Simulation summary

Experimentally, ClCu (F-43m) has a highest zone-centre phonon of 166 cm⁻¹ (4.2 K, inelastic neutron scattering). Calculations on wurtzite ClCu (P63mc) with revPBE (remark: without LO-TO splitting) yield a highest phonon wavenumber at q = 0 (without LO–TO splitting) of 229 1/cm.
With PET-OMat-S (machine-learned potential), we obtain for ordered Sc0.5Al0.5N (R-3m) (remark: without LO-TO splitting) a highest phonon wavenumber at q = 0 (without LO–TO splitting) of 666 1/cm.